Simulation summary

compound & space group & case & method & remark & volume [Å³/atom] & lab value \\
\hline
monoclinic Cs1 H2 O8 P2 Sc1 & P2$_{1}$/c, monoclinic & under uniaxial strain of +4.5% in the [100] direction & r2SCAN+D3(BJ) & - & 13 & unstrained Cs1 H2 O8 P2 Sc1 (P21/c): volume 12.88 Å³/atom (295 K, diffraction) \\
InB3N2As2 & Pmm2 & - & r2SCAN+rVV10 & - & 15 & - \\
In4GaAs4Bi & R3m & - & r²SCAN & - & 29 & - \\
MAX-phase Zr$_{2}$InN & - & ε$_{biax}$ = -0.8% in the (0001) plane & GGA-PBEsol & - & 17 & - \\
C$_{8}$H$_{9}$NOS & P-1, #2 & - & rVV10 & - & 10 & volume 10.35 Å³/atom (223 K, diffraction) \\
zinc-blende SrO & F-43m & - & N12 & - & 21 & SrO (Fm-3m): volume 17.18 Å³/atom (diffraction) \\
Pu$_{3}$Sn & P4mm, #99 & ε$_{biax}$ = +1% in the (100) plane & MACE-MPA-0 (machine-learned potential) & doubtful & 26 & - \\
AuGe4 & Ccce & +1.2% biaxial strain in the (010) plane & HSE & - & 19 & - \\